Q: What does HSE06@PBE give for γ-silicon nitride ((001) in-plane biaxial strain of -1.6%)?
A: The calculated bandgap energy is 4.68 eV.
As measured, unstrained Si3N4 (Fd-3m) has a band gap of 4.85 eV (powder, soft X-ray emission and absorption).

Q: What does MACE-MPA-0 (machine-learned potential) give for Al3P2As (space group P3m1, trigonal) (remark: without LO-TO splitting)?
A: The highest Γ-point phonon frequency is 430 1/cm.

Q: What does DFT-PBEsol give for NbHf2ZrN4 (space group Cmmm, orthorhombic) (uniaxial strain ∥ [010]: -1.2%)?
A: The unit cell dimension a is 6.346 Å, the lattice parameter b is 8.859 Å, the cell parameter along the c axis is 3.172 Å, the calculated density is 11.12 g/cm³, the nearest-neighbor distance averaged over all atoms is 2.213 Å and the minimum first-shell distance around Hf is 2.215 Å.

Task: estimate the AM05 result for orthorhombic nickel germanide.
Answer: D(E) averaged from about 0.2 eV below to about 0.2 eV above EF 0.291 states/eV per atom

Task: estimate the MS2 result for TiVW2N2 (space group C2221) (remark: doubtful: it includes the strain energy of another functional's geometry).
Answer: ΔE vs. Imm2 order -4.197 meV atom⁻¹

Q: What does DFT-PBEsol give for indium nitride (space group P-6m2, hexagonal)?
A: The formation energy from the elements is 0.51 eV atom⁻¹.
As measured, InN (P63mc) has a formation enthalpy of -4.8 kcal/mol (298 K).

Task: estimate the DFT-PBE result for WHfO5 (space group Pm, monoclinic) ((100) in-plane biaxial strain of +1.5%) (remark: doubtful).
Answer: E_strained − E_unstrained 3.762 meV atom⁻¹

Task: estimate the DFT-PBE result for Co6LiP4 (space group P-6m2, hexagonal).
Answer: unit cell dimension a 6.535 Å, cell parameter along the c axis 3.330 Å, calculated density 6.532 g/cm³ and nearest-neighbor distance averaged over all atoms 2.259 Å

Task: estimate the HSE06@PBE result for LaRbS2 (space group R-3m, rhombohedral).
Answer: calculated direct band gap 3.819 eV

Q: What does PBEsol0 give for Al3PAs2 (space group Imm2, orthorhombic) (under uniaxial strain of +2% in the [100] direction, other dimensions fixed)?
A: The calculated direct band gap is 3.070 eV.

Task: estimate the B3LYP result for Ti3SrBa2O9 (space group Pm, monoclinic) ((001) in-plane biaxial strain of -2.4%).
Answer: calculated bandgap energy 3.75 eV

Q: What does DFT-PBEsol give for GaInCu2O4 (space group P2/m, monoclinic) (remark: doubtful)?
A: The low-frequency dielectric constant is 9.9.

Task: estimate the DFT-PBEsol result for InNiCoZr2 (space group Cmmm, orthorhombic) (+1.5% (001) biaxial strain, out-of-plane dimension fixed).
Answer: D(E) averaged from about 0.2 eV below to about 0.2 eV above EF 0.689 states/eV per atom, E_strained − E_unstrained 6.896 meV atom⁻¹ and average in-plane stress (σxx + σyy)/2 (tensile > 0) 4.480 GPa

Task: estimate the PBEsol+D3(BJ) result for Mg8S7Se (space group P3m1).
Answer: electron band mass 0.25 mₑ

Task: estimate the mBJ result for SnAl2Ga2O8 (space group C2/m, monoclinic) (uniaxial strain ∥ [001]: +2%).
Answer: electron band mass 0.43 mₑ

Task: estimate the DFT-r2SCAN result for Li8S3O (space group Pm-3m, cubic) ((001) in-plane biaxial strain of +2.25%).
Answer: electron band mass 0.47 mₑ